TiSi<sub>2</sub>O<sub>6</sub> in C222 was studied in PBE0+D3(BJ)-ATM, where its calculated maximum gap around the Fermi energy equals 6.830 eV and its calculated E<sub>LUMO</sub> − E<sub>HOMO</sub> equals 6.830 eV.
Within RPBE, defect chalcopyrite MnGa<sub>2</sub>S<sub>4</sub> is found to have a calculated maximum gap around the Fermi energy of 1.160 eV and a calculated E<sub>LUMO</sub> − E<sub>HOMO</sub> of 1.160 eV. In the lab, MnGa2S4 (I-4) shows a band gap of 3.75 eV (single crystal, along c, spectroscopic ellipsometry).
Within DFT-LDA, the neutral antimony vacancy in SnBiSbTe<sub>4</sub> in R3m (periodic cell with 28 atoms) is found to have a calculated maximum gap around the Fermi energy of 0.485 eV and a calculated E<sub>LUMO</sub> − E<sub>HOMO</sub> of 0.000 eV.
Within mBJ, ordered Cd<sub>0.5</sub>Zn<sub>0.5</sub>Te in P-4m2 is found to have a calculated maximum gap around the Fermi energy of 2.072 eV and a calculated E<sub>LUMO</sub> − E<sub>HOMO</sub> of 2.072 eV.
Within GFN1-xTB (tight binding), a neutral Si-on-Ge antisite (site 3 of 5) in SiGe in Cm (30-atom cell) is found to have a calculated maximum gap around the Fermi energy of 0.389 eV and a calculated E<sub>LUMO</sub> − E<sub>HOMO</sub> of 0.389 eV. Measurements on Si0.5Ge0.5 (alloy, amorphous) find an optical gap of 1.45 eV (film, hydrogenated a-Si,Ge:H, about 50 at.% Ge, glow discharge, Tauc plot).
Within GGA-PBE, the neutral hydrogen interstitial in ordered Mg<sub>0.6</sub>Zn<sub>0.4</sub>O in R-3m (periodic cell with 40 atoms) is found to have a calculated maximum gap around the Fermi energy of 2.311 eV and a calculated E<sub>LUMO</sub> − E<sub>HOMO</sub> of 0.000 eV.
Ti substituting for V in LiVF3 in R3c (12.5% Ti) was studied in PBEsol+U (remark: doubtful), where its calculated maximum gap around the Fermi energy equals 1.612 eV.
ZnS in Cm was studied in HSE06@PBE, where its calculated maximum gap around the Fermi energy equals 3.182 eV and its calculated E<sub>LUMO</sub> − E<sub>HOMO</sub> equals 3.182 eV. Measurements on ZnS (phase not stated) find a band gap of 3.8 eV (direct).
Within HSE, Mg<sub>3</sub>S<sub>2</sub>Se in P-3m1 is found to have a calculated maximum gap around the Fermi energy of 2.992 eV and a calculated E<sub>LUMO</sub> − E<sub>HOMO</sub> of 2.992 eV.
Within DFT-LDA, ordered AlAs<sub>0.25</sub>Sb<sub>0.75</sub> in Cm is found to have a calculated maximum gap around the Fermi energy of 0.700 eV and a calculated E<sub>LUMO</sub> − E<sub>HOMO</sub> of 0.700 eV.
Within DFT-LDA, a substitutional selenium impurity in S in P3<sub>2</sub>21 (1/27 substitution) is found to have a calculated maximum gap around the Fermi energy of 2.268 eV and a calculated E<sub>LUMO</sub> − E<sub>HOMO</sub> of 2.268 eV. As measured, undoped S (orthorhombic, Fddd) has a band gap of 2.6 eV.
Within HSE, niobium-site tungsten in MgTaNbO<sub>6</sub> in P-42<sub>1</sub>m (1/4 substitution) is found to have a calculated maximum gap around the Fermi energy of 3.068 eV, a calculated E<sub>LUMO</sub> − E<sub>HOMO</sub> of 0.348 eV, a total spin magnetic moment of the cell of 1 μB and a largest local magnetic moment (spin contribution) of 0.468 μB.